Computed values

When MoPtGe (#11) is calculated with r2SCAN (remark: without LO-TO splitting), the highest Γ-point phonon frequency is 252 1/cm. When K2LiOCl (#123) is calculated with PET-MAD-S 1.6 (machine-learned potential) (remark: without LO-TO splitting), the highest Γ-point phonon frequency is 707 1/cm. We ran PBEsol on Cs2MgI3Cl (Immm) (remark: without LO-TO splitting) and found that its highest Γ-point phonon frequency is 212 1/cm. We ran N12 on zinc-blende GaSb (#216) (+3.6% shear strain between [001] and [110]) (remark: without LO-TO splitting) and found that its highest Γ-point phonon frequency is 223 1/cm. As measured, unstrained GaSb (zinc blende, F-43m) has a highest zone-centre phonon of 225.6 cm⁻¹ (Raman scattering). When PbHfO3 (#160) is calculated with PBEsol (remark: without LO-TO splitting), the highest Γ-point phonon frequency is 579 1/cm. When Li2SnBr6 (#148) (at 4 GPa) is calculated with r2SCAN+D3(BJ) (remark: without LO-TO splitting), the highest Γ-point phonon frequency is 322 1/cm. When VTiSi2C4 (P3m1) is calculated with PBEsol (remark: without LO-TO splitting), the highest Γ-point phonon frequency is 837 1/cm. We ran PBEsol on wurtzite InAs (-1.5% biaxial strain in the (0001) plane) (remark: without LO-TO splitting) and found that its highest Γ-point phonon frequency is 218 1/cm. When InAs (P63mc) is measured, the highest zone-centre phonon is 217.2 cm⁻¹ (nanostructure, 78 K, Raman scattering). When YHBrI (#186) (-2% uniaxial strain along [0001]) is calculated with rVV10 (remark: without LO-TO splitting), the highest Γ-point phonon frequency is 972 1/cm. We ran r2SCAN on Ti2Ta2Ru (#139) (on the lattice of Ti2Mo2Ru) (remark: without LO-TO splitting) and found that its highest Γ-point phonon frequency is 343 1/cm. When Zr2GaC MAX phase is calculated with SevenNet-0 (machine-learned potential) (remark: without LO-TO splitting), the highest Γ-point phonon frequency is 494 1/cm. When Mo3Rh (P63/mmc) is calculated with PBEsol (remark: without LO-TO splitting), the highest Γ-point phonon frequency is 230 1/cm. When ordered InP0.2As0.8 (#44) is calculated with PBEsol (remark: without LO-TO splitting), the highest Γ-point phonon frequency is 307 1/cm. We ran MACE-MPA-0 (machine-learned potential) on MgScCu (#63) (remark: without LO-TO splitting) and found that its highest Γ-point phonon frequency is 288 1/cm. When AuRhO2 (#194) is calculated with optB88-vdW (remark: without LO-TO splitting), the highest Γ-point phonon frequency is 619 1/cm. When rock-salt InN is calculated with PBEsol (remark: without LO-TO splitting), the highest Γ-point phonon frequency is 273 1/cm. In the lab, InN (F-43m) shows a highest zone-centre phonon of 457 cm⁻¹ (film, Raman scattering). When ordered Cd0.25Hg0.25Zn0.5Se (#156) (+2.25% shear strain between [11-20] and [1-100]) is calculated with HSE06 (remark: without LO-TO splitting), the highest Γ-point phonon frequency is 224 1/cm. When Cs2SeI4 (I4/mmm) (-1.2% biaxial strain in the (001) plane) is calculated with PBEsol (remark: without LO-TO splitting), the highest Γ-point phonon frequency is 153 1/cm. We ran r2SCAN on CaIn2O4 (#63) (+0.5% biaxial strain in the (100) plane) (remark: without LO-TO splitting) and found that its highest Γ-point phonon frequency is 624 1/cm. When ordered Sn0.2Si0.4Ge0.4 (#8) is calculated with PET-OMAD-S (machine-learned potential) (remark: without LO-TO splitting), the highest Γ-point phonon frequency is 387 1/cm. When VTa3CN3 (#156) is calculated with SevenNet-l3i5 (machine-learned potential) (remark: without LO-TO splitting), the highest Γ-point phonon frequency is 773 1/cm. We ran HSE06 on Ca2AgGa (#123) (remark: without LO-TO splitting) and found that its highest Γ-point phonon frequency is 185 1/cm. When CsNbO3 (#160) is calculated with r2SCAN (remark: without LO-TO splitting), the highest Γ-point phonon frequency is 682 1/cm. When Cs2MoF5 (#123) (+0.75% biaxial strain in the (001) plane) is calculated with r2SCAN (remark: not the ground state; without LO-TO splitting), the highest Γ-point phonon frequency is 501 1/cm.